First-principles data

δ-TaN was studied in PBEsol+SOC, where its D(E) averaged from about 0.2 eV below to about 0.2 eV above E_F equals 0.404 states/eV per atom.
Y2WMoSi2C [Cm, monoclinic] (under uniaxial strain of -2% in the [001] direction) was studied in PET-OMAD-S (machine-learned potential), where its atomic volume equals 17 Å^3/atom.
AgGaSe2O8 [C2/m, monoclinic] was studied in HSE06, where its calculated electronic band gap equals 3.3 eV.
Within PBEsol, AlAg2Cu5 [C2/m, monoclinic] is found to have an Ag-site bond length averaged over the 12 nearest neighbours of 2.645 angstrom.
Within PBEsol, FeSbO4 [I4_1md, tetragonal] (lattice parameters set to FeBiO4 values) (remark: doubtful: two programs disagree under PBEsol) is found to have an electron spin polarization in an energy window around E_F of -63.12 %.
Pt2Zn4AlSi [P-6m2] was studied in TASK, where its D(E) averaged from about 0.2 eV below to about 0.2 eV above E_F equals 0.127 states/eV per atom.
Within r2SCAN, Sc4As2SbSe [P2/m, monoclinic] ((001) biaxial strain, ε = +1.2%) is found to have a maximum first-shell As–neighbour separation r_max of 2.770 angstrom and an out-of-plane strain normal to (001) of -0.918 %.
Hf5C4O [R-3m] (-3% uniaxial strain along [11-20], other dimensions held) was studied in HSE06, where its D(E) averaged from about 0.2 eV below to about 0.2 eV above E_F equals 0.232 states/eV per atom.
TiMnAs [P-62m, hexagonal] (up-up-down spin configuration) was studied in LDA+SOC, where its magnetization M equals 0.1 μB per atom.
Within HSE06+D3, Bi3SbSeTe5 [R3m, rhombohedral] ((0001) biaxial strain, ε = +1%) is found to have an out-of-plane strain normal to (0001) of -1.123 %.
NbIr [P4/mmm, tetragonal] was studied in HSE06, where its atomic volume equals 16 Å^3/atom. Experimentally, it has a volume of 15.67 Å³/atom (diffraction).
Within MACE-MPA-0 (machine-learned potential), AgMnPO5 [P-1] is found to have an atomic volume of 12 Å^3/atom.
Ga5Al3As8 [Cm, monoclinic] (at 4 GPa) was studied in PBE0@PBE, where its calculated min. direct gap equals 2.450 eV.
TiNiC2 [P4/nmm, tetragonal] was studied in PET-OMat-S (machine-learned potential), where its lowest zone-centre optic mode frequency (negative when imaginary) equals 61.41 cm⁻¹.
Within PBEsol, Ti4Ru2NiAl9 [P4mm, tetragonal] is found to have a formation energy per atom of -0.4 eV atom⁻¹.
Within r2SCAN, Ta2NbSe4 [Pm, monoclinic] is found to have a mean distance between the Se site and its first-shell neighbors of 2.677 angstrom.